{"compound": "calcium tungsten oxide Ca3WO6", "space_group": "R-3", "method": "r2SCAN+rVV10", "calculated band-gap energy [eV]": 3.81, "expt.": "Ca3WO6 (P21/c): band gap 3.6 eV (powder, diffuse reflectance)"}
{"compound": "calcium tin oxide CaSnO3", "space_group": "Pnma", "system": "(010) facet", "method": "band alignment in G0W0 (on r2SCAN's bands)", "remark": "from the mean of two faces 1.5 eV apart; about 1.4 eV more on a face of like energy", "G0W0 ionization potential [eV]": 7.33, "G0W0 electron affinity of the most stable surface [eV]": 2.46, "expt.": "CaSnO3 (Pnma): ionisation energy 8.207 eV (film, 17 nm, in situ UPS)"}
{"compound": "potassium uranium oxide K2UO4", "space_group": "I4/mmm", "method": "hybrid DFT (HSE06)", "calculated smallest valence-to-conduction band separation at the same k-point [eV]": 4.09}
{"compound": "titanium nitride Ti5N2", "space_group": "C2/c", "system": "(31-1) facet", "method": "DFT (r2SCAN)", "surface energy [J/m²]": 2.52}